1. Ti3Ir2Ga3 [No. 189]: SevenNet-l3i5 (machine-learned potential) V/N 16 Å3/atom
2. MgRhPdZn [No. 216]: WC D(E) averaged from about 0.2 eV below to about 0.2 eV above EF 0.305 states/eV per atom, average vF 6.639 10⁵ m/s
3. CaNb2O6 [No. 12]: HSE06 theoretical band gap 5.2 eV
4. BaPdSiGe2 [No. 107], +1% equibiaxial strain in (100): MACE-MPA-0 (machine-learned potential) strain energy 1.554 meV/atom, mean biaxial stress (tension positive) 1.133 GPa
5. CaCdAl8O14 [No. 5], ε_[010] = +1.5%, uniaxial: PBEsol V/N 12 Å3/atom
6. Mo2TiS3Se3 [No. 146]: rVV10 (remark: without LO-TO splitting) maximum zone-center phonon frequency (no LO-TO splitting) 372 cm-1
7. Ca2PtGaO6 [No. 148]: r2SCAN (remark: without LO-TO splitting) maximum zone-center phonon frequency (no LO-TO splitting) 743 cm-1
8. CuGaS2 [No. 9]: PBEsol (remark: doubtful: it relaxed to a cell whose proportions differ from the given one's by over 8%; without LO-TO splitting) maximum zone-center phonon frequency (no LO-TO splitting) 355 cm-1; vs experiment: CuGaS2 (chalcopyrite, I-42d): highest zone-centre phonon = 372 cm⁻¹ (Raman spectroscopy)
9. ZnAlSiN3 [No. 4]: optB88-vdW (remark: doubtful: it includes the strain energy of another functional's geometry) formation energy -1.2 eV per atom
10. ScPo [P63/mmc]: PBEsol (remark: doubtful: it relaxed to a cell whose proportions differ from the given one's by over 8%) V/N 27 Å3/atom; vs experiment: volume = 26.50 Å³/atom (diffraction)
11. Hf3VC4 [No. 221]: r2SCAN length of lattice vector a 4.536 Å, ρ_calc 11.29 g/cm³, average nearest-neighbor distance 2.268 Å
12. K3HCl2 [No. 164], ε_[11-20] = -0.75%, uniaxial: r2SCAN strain averaged over the two transverse directions 0.220 %
13. ScCuSi [No. 194], +1.6% equibiaxial strain in (0001): r2SCAN V/N 16 Å3/atom
14. Ca2PdAu [Fm-3m]: MS2 V/N 23 Å3/atom
15. BaRu2C2 [I4/mmm]: PBEsol formation energy 0.1 eV per atom
16. Ni2CuAl3 [No. 164], using the Pd2CuAl3 cell parameters: r2SCAN theoretical band gap 0.0 eV